Calculated properties

[HSE] fcc platinum(311) slab, t_film = 3.5 Å: calculated band gap = 0.0 eV; vs experiment: bulk Pt (Fm-3m): band gap 0 eV (a metal, no gap)
[optB88-vdW] La2RhSn4(010) slab [Amm2], t_film = 4.6 Å: calculated band gap = 0.0 eV
[GGA-PBEsol] ordered Zn0.5Cd0.25Hg0.25Te0.75Se0.25 [Cm]: calculated band gap = 0.3 eV
[LDA] In2AlAs3(10-10) slab [P6_3mc], t_film = 7.3 Å: calculated band gap = 1.0 eV
[HSE] YPd2ZnGa2(11-20) slab [P-3m1], t_film = 4.3 Å: calculated band gap = 0.0 eV
[GGA-PBEsol] CrGeO4(100) slab [I4_1md], t_film = 9.3 Å: calculated band gap = 0.0 eV
[HSE] SrHOCl [P63mc], (11-20) surface, 8.2 Å film: calculated band gap = 5.7 eV
[HSE] Ta3Ga2N [P4_132]: calculated band gap = 0.0 eV